{"compound": "CsAu(BrO3)4", "space_group": "C2", "method": "HSE06", "calculated lowest direct bandgap [eV]": 3.85}
{"compound": "WC on 2.8 nm HfO2 and 0.4 nm SiO2", "method": "drift-diffusion with the PBEsol/HSE06 barrier", "V_th [V]": -0.0316}
{"compound": "HfO2: polar orthorhombic HfO2 with 1 F, 1 Si and 1 H added, and 1 Hf removed, in charge state +2, structure e9a0df", "method": "Our DFT code (PBEsol)", "total energy change from the initial state [eV]": -0.89}
{"compound": "RbMgCl3 (rubidium magnesium chloride)", "space_group": "#221", "method": "r²SCAN", "calculated E_gap [eV]": 5.2}
{"compound": "3.3 um 3C-BN with 7E15/cm3 doping", "method": "Quantum ESPRESSO (PBE)", "remark": "an upper limit", "log10(J_tunnel) at V_BR [A/cm²]": -20}
{"compound": "SrNi4Ga2", "space_group": "P42/mnm", "method": "r²SCAN", "net magnetic moment μ [Bohr magnetons per atom]": 0.0}
{"compound": "ZrTiAs", "space_group": "#139", "system": "(001)-oriented surface", "method": "PET-MAD", "transition-state energy for H2 dissociation (MLIP energies and geometries) [eV]": 0.05, "adsorption energy of intact H2 from a machine-learned potential, with geometries optimized by the same potential [eV]": -0.12, "dissociative adsorption energy of H2 with fragments on neighboring sites, relaxed and evaluated with a machine-learned potential [eV]": -1.00}
{"compound": "BaGe2", "space_group": "P6/mmm", "system": "(021) surface", "method": "r2SCAN+rVV10", "remark": "perhaps lowered by a distortion", "E_surf [J m-2]": 0.6}
{"compound": "BaRu4B4", "space_group": "#86", "system": "(100)-oriented surface", "method": "r²SCAN", "E_vac − E_F [eV]": 4.3}
{"compound": "Al impurity in Ag at 350 °C and +0.7 GPa", "method": "VASP (PBE)", "remark": "positive pressure is hydrostatic tension", "solute–vacancy binding energy [eV]": 0.0100, "relaxation volume per solute atom [Å³]": -3.35, "attempt frequency [THz]": 2.35, "common logarithm of the diffusion constant of the solute in cm²/sec": -12.32}
{"compound": "Pt2ZnSi", "space_group": "P63/mmc", "system": "(10-12) surface", "method": "r²SCAN", "E_vac − E_F [eV]": 4.4}
{"compound": "Ba2BiInO6", "space_group": "#12", "method": "r²SCAN", "high-frequency dielectric constant ε_∞ (r2SCAN)": 5.53}
{"compound": "ScIrSb", "space_group": "#216", "method": "r²SCAN", "calculated E_gap [eV]": 0.0}
{"compound": "LaPd2Ga", "space_group": "#62", "system": "(100)-oriented surface", "method": "r²SCAN", "E_vac − E_F [eV]": 2.6}
{"compound": "10% CuI-alloyed CuBr:Na (N_Na = 10^16.5 cm⁻³, T_growth = 350 °C, anion share = 0.81)", "method": "VASP (PBEsol with hybrid band edges)", "log10 of the hole concentration in cm⁻³": 16.50, "log₁₀ of the concentration of compensating charges in cm⁻³": 19.6, "decimal logarithm of the solubility in atoms per cubic centimetre": 18.77, "supersaturation of the dopant [eV]": -0.281}
{"compound": "HfNi2Si2", "space_group": "#139", "method": "r²SCAN", "formation energy from the elements [eV per atom]": -0.8}
{"compound": "Pb2(BO3)Br", "space_group": "#150", "system": "(0001)-oriented surface", "method": "r2SCAN+rVV10", "electron affinity χ from a semilocal functional [eV]": 3.04, "semilocal ionisation potential IP = E_vac − E_V [eV]": 6.67}
{"compound": "LiNdSe2", "space_group": "#141", "method": "r2SCAN+rVV10", "remark": "4f moments left out", "net magnetic moment μ [Bohr magnetons per atom]": 0.0}
{"compound": "Li2BaI4", "space_group": "#66", "method": "r2SCAN+rVV10", "formation energy from the elements [eV per atom]": -1.7}
{"compound": "WIr", "space_group": "#123", "measured": "WIr (Pmma): volume 14.78 Å³/atom (diffraction)", "method": "PBE", "average volume per atom [A^3/atom]": 15}
{"compound": "ThNAt", "space_group": "#129", "system": "(001)-oriented surface", "method": "band alignment in G0W0 (on r2SCAN's bands)", "E_vac − E_VBM (G0W0, lowest-energy surface) [eV]": 6.60}
{"compound": "Ir4Cd2B3", "space_group": "Pmm2", "method": "r2SCAN+rVV10", "net magnetic moment μ [Bohr magnetons per atom]": 0.0}
{"compound": "Rb10Cd2O7", "space_group": "#2", "method": "r²SCAN", "calculated E_gap [eV]": 1.3}
{"compound": "Au2CrO6", "space_group": "#68", "method": "r2SCAN+U", "density [g/cc]": 7.21}
{"compound": "PoOBr2", "space_group": "#11", "system": "(001)-oriented surface", "method": "r2SCAN+rVV10", "E_vac − E_VBM [eV]": 7.6}
{"compound": "crystal of CuScO2 with magnesium doping of 10^19.6 per cm³, thermally annealed at 350 °C following 350 °C growth at anion share 1 and copper share 1 under hydrogen at 10^−0.5 bar", "method": "VASP (PBEsol with hybrid band edges)", "remark": "hydrogen from H2 or its compound with the anion, whichever gives it the lower chemical potential", "acceptor energy level [eV]": 0.256}
{"compound": "oldhamite (calcium sulphide)", "measured": "smallest direct gap 5.3 eV", "method": "HSE06", "calculated lowest direct bandgap [eV]": 4.32}
{"compound": "Si: silicon with 1 Al added and 3 Si removed, in charge state +1, structure 67ad53", "method": "Our DFT code (PBEsol)", "total energy change from the initial state [eV]": -0.54}
{"compound": "K2SnTe2", "space_group": "#62", "method": "HSE06", "calculated lowest direct bandgap [eV]": 1.61}
{"compound": "PdTlPbBi", "space_group": "#36", "method": "r2SCAN+rVV10", "formation energy from the elements [eV per atom]": -0.2}
{"compound": "CuGaSe2, doped with 10^19 cm⁻³ Li, grown at 600 °C with anion share 1 and copper share 1", "method": "VASP (PBEsol with hybrid band edges)", "acceptor energy level [eV]": 0.0408, "log₁₀ of the concentration of compensating charges in cm⁻³": 19.79, "supersaturation of the dopant [eV]": -0.483}
{"compound": "Cu2ZrBr6", "space_group": "#148", "method": "HSE06", "calculated lowest direct bandgap [eV]": 2.79}